Q: What does PBEsol give for Ba1 Bi1 Sr1 in I4/mmm, No. 139 (-1% biaxial strain in the (001) plane)?
A: The average volume per atom is 39.1 Å3/atom.

Q: What does PBE give for Ca4 Fe1 Sc1 in Pnma, No. 62?
A: The net spin moment is 0.08 Bohr magnetons per atom.

Task: estimate the GW (G0W0@PBE) result for sodium orthovanadate (Na3VO4) in I-42m, No. 121 (+2.4% biaxial strain in the (001) plane).
Answer: theoretical energy gap 6.45 eV

Q: What does r²SCAN+D3(BJ)-ATM give for wurtzite aluminum phosphide in P6_3mc, No. 186 (+3% uniaxial strain along [1-100]) (remark: without LO-TO splitting)?
A: The top zone-centre optical mode is 434 cm^-1.

Task: estimate the PBE+D3(BJ) result for Ga2Al2SbAs3 in Cm.
Answer: enthalpy of formation -0.30 eV/atom

Q: What does PBE+U give for Lu4GdNi19B6 in P6/mmm?
A: The largest local magnetic moment (spin contribution) is 6.890 μB.

Task: estimate the PBE result for Si4 Ta1 Ti1 in Amm2, No. 38.
Answer: enthalpy of formation -0.42 eV/atom

Q: What does rev-vdW-DF2 give for phosphorus trioxide (P2O3) in Fd-3m, No. 227?
A: The bulk modulus K is 8 GPa.

Task: estimate the PBEsol result for Bi1 I1 O2 Th2 in P4mm, No. 99.
Answer: enthalpy of formation -2.42 eV/atom

Experimentally, unstrained RuSb2 (orthorhombic marcasite-type, Pnnm) has a smallest direct gap of 0.79 eV (single crystal, along c, infrared reflectivity).
Task: estimate the rev-vdW-DF2 result for marcasite-type ruthenium diantimonide (+2% biaxial strain in the (001) plane) (remark: doubtful: the gap is so narrow that the bands may be crossed or inverted).
Answer: theoretical min. direct gap 0.540 eV

Task: estimate the PBE+D3(BJ) result for Se1 Te1 V1 in P3m1, No. 156.
Answer: net spin moment 0.28 Bohr magnetons per atom

Q: What does PBE give for AuScSSe in R3m?
A: The average volume per atom is 20.7 Å3/atom.

Q: What does PBEsol give for ordered In0.5GaAl0.5O3 in R3, No. 146 (-1% uniaxial strain along [11-20])?
A: The average volume per atom is 10.0 Å3/atom.

Experimentally, AlGa2N3 (alloy, P63mc) has a band gap of 4.09 eV (film, photoluminescence peak).
Task: estimate the PBE result for AlGa2N3 in P-3m1.
Answer: theoretical energy gap 1.45 eV

Q: What does PET-OMat-S (machine-learned potential) give for Mn5 Sn3 in P6_3/mcm, No. 193?
A: The GH is 29.81 GPa, the modulus of elasticity (Hill average) is 76.90 GPa, the C11 is 107.9 GPa, the C12 is 48.09 GPa, the C13 is 27.69 GPa and the C33 is 126.3 GPa.

Q: What does EAM (force field) give for L12 Ti3Au?
A: The longitudinal sound velocity vl (polycrystalline) is 4.287 km/s, the aggregate shear-wave velocity VS is 1.882 km/s and the θD from elastic constants is 241.1 K.

Q: What does PBEsol give for Al2PAs in R3m (-1.5% uniaxial strain along [0001])?
A: The average volume per atom is 21.5 Å3/atom.

Task: estimate the LAK result for ZnBi2O6 in P42/mnm (+3% biaxial strain in the (001) plane, other dimensions held).
Answer: strain-induced change in total energy 18.90 meV atom⁻¹ and mean in-plane stress σ∥ (positive = tensile) 7.174 GPa

Q: What does r2SCAN give for MgZnO2 in P3m1 (remark: doubtful: it includes the strain energy of another functional's geometry)?
A: The energy per atom referenced to the P-3m1 atomic arrangement is -1.162 meV atom⁻¹.

Task: estimate the MACE-MPA-0 (machine-learned potential) result for ordered In1.5Al1.5As1.5Sb0.5Bi in Cm, No. 8.
Answer: enthalpy of formation -0.08 eV/atom

Task: estimate the SevenNet-l3i5 (machine-learned potential) result for Pd3 Pt1 in Pm-3m, No. 221 (on the lattice of Fe3Pt).
Answer: longitudinal sound velocity vl (polycrystalline) 5.936 km/s, aggregate shear-wave velocity VS 2.598 km/s and θD from elastic constants 370.8 K

Task: estimate the PBEsol result for Co2NiAgAl4 in Pmmm (-1.5% uniaxial strain along [100]).
Answer: average volume per atom 12.5 Å3/atom

Q: What does PBE give for Co2 Ni1 Te4 in Fd-3m, No. 227?
A: The average volume per atom is 22.0 Å3/atom.

When unstrained FeAl2O4 (Fd-3m) is measured, the volume is 9.69 Å³/atom (diffraction).
Task: estimate the PBE result for hercynite (iron aluminate) (-1% uniaxial strain along [110]).
Answer: average volume per atom 9.8 Å3/atom

Task: estimate the PBEsol result for ordered Ba0.5Ca0.5WO4 in I-4, No. 82 (remark: doubtful).
Answer: hole effective mass (harmonic mean over directions) 2.401 m_e

Task: estimate the HSE06@PBE result for a nanosheet of indium monoselenide (InSe).
Answer: theoretical min. direct gap 2.469 eV

Task: estimate the r2SCAN result for N3 Nb2 Zr1 in I4/mmm, No. 139.
Answer: electronic density of states near the Fermi level (within about 0.2 eV) 0.350 states/eV per atom

Task: estimate the MACE-MPA-0+D3(BJ) (machine-learned potential) result for As2 Te3 Y4 in P-6m2, No. 187.
Answer: average volume per atom 30.1 Å3/atom

Task: estimate the PBE result for Fe2 Ga1 Sb1 in P2_1, No. 4 (-2.4% biaxial strain in the (001) plane).
Answer: largest Sb–ligand distance in the first coordination shell 3.092 Å and relative change in the (001) interplanar spacing 2.326 %

Q: What does PBEsol give for ordered ScIn0.5Ga0.5O3 in R3, No. 146?
A: The lattice constant a is 5.263 Å, the length of lattice vector c is 14.16 Å, the mass density is 5.435 g/cm3, the mean nearest-neighbor separation is 2.014 Å, the minimum distance from O to its nearest neighbors is 1.958 Å and the largest O–ligand distance in the first coordination shell is 2.266 Å.

Task: estimate the PBE result for Mo1 P12 V2 in C2/c, No. 15.
Answer: largest local magnetic moment (spin contribution) 0.930 μB

Task: estimate the PBEsol result for Cu2 Hf1 Se4 Zn1 in I-4, No. 82 (+2% uniaxial strain along [001]).
Answer: average volume per atom 22.5 Å3/atom